Simulation summary

PBE gives Ni3Sn4 in C2/m (+1.5% biaxial strain in the (001) plane, other dimensions held) a density of states within about 0.2 eV of the Fermi energy of 0.468 states/eV per atom, an elastic strain energy of 5.312 meV/atom and an average in-plane normal stress (+ tensile, − compressive) of 3.065 GPa.

PBEsol predicts that ordered RbCaAs$_{0.5}$Sb$_{0.5}$ in P4mm (biaxial ε$_{∥}$ = +1.5%, (001) plane) (remark: without LO-TO splitting) has an ω$_{max}$(Γ) of 203 1/cm.

PET-OMat-S (machine-learned potential) gives LaAsP$_{2}$ in C2/m (+3% biaxial strain parallel to (010), zero out-of-plane strain) an elastic strain energy of 17.44 meV/atom and an average in-plane normal stress (+ tensile, − compressive) of 4.043 GPa.

LDA gives Mn$_{6}$ZnGaN$_{2}$ in Fm$\bar{3}$m a ΔE$_{f}$ of -0.44 eV/atom.

GFN1-xTB (tight binding) gives β-trisilicon tetranitride (-2% uniaxial deformation along [1$\bar{1}$00]) (remark: without LO-TO splitting) an ω$_{max}$(Γ) of 861 1/cm. Measurements on unstrained Si3N4 (P63/m) find a highest zone-centre phonon of 1047 cm⁻¹ (Raman).

PBE predicts that ordered Si$_{0.5}$Ge$_{0.5}$ in Pmma ([010]–[100] shear strain: +3.6%) has a mean distance to the closest neighbouring atom of 2.406 Å, a shortest bond length from Ge to its first coordination sphere of 2.426 Å and a longest Ge bond length in the first coordination shell of 2.468 Å.

LAK gives Li2O in Fm-3m (+1% biaxial strain in the (111) plane) (remark: doubtful) a lowest zone-center optical phonon frequency (negative if imaginary) of 389.4 1/cm.

PBEsol gives MoCrC2 in P63/mmc (+1% biaxial strain in the (0001) plane) a V/N of 9.3 Å³/atom.

HSE06@PBE predicts that In$_{2}$PCl in P$\bar{6}$m2 has a calculated energy band gap of 1.06 eV.

PBEsol gives LiBiSeTe in Pmn2$_{1}$ a calculated energy band gap of 0.75 eV.

PBE predicts that AgInBi in Imm2 (remark: doubtful: it includes the strain energy of another functional's geometry) has a ΔE$_{f}$ of 0.11 eV/atom.

PBE predicts that an ultrathin sheet of ordered MoSe$_{0.5}$S$_{1.5}$ (uniaxial strain ε$_{xx}$ = -1.6%, x ∥ shortest lattice vector) has a VBM depth below vacuum of 5.62 eV.

mBJ gives HgZn$_{5}$S$_{6}$ in P3m1 an orientationally averaged effective hole mass (harmonic average) of 0.800 m_e.

PET-OMat-S (machine-learned potential) predicts that Zr$_{2}$Nb$_{3}$N$_{5}$ in P$\bar{6}$m2 has a B$_{0}$ of 270 GPa.

CHGNet 0.3.0 (machine-learned potential) gives NaYAsBr in P4/mmm (-2% biaxial strain in the (001) plane) a lowest zone-center optical phonon frequency (negative if imaginary) of 40.07 1/cm.

rev-vdW-DF2 predicts that W4SeTe7 in P3m1 (-2% biaxial strain in the (0001) plane) has a relative change in the (0001) interplanar spacing of 0.991 %.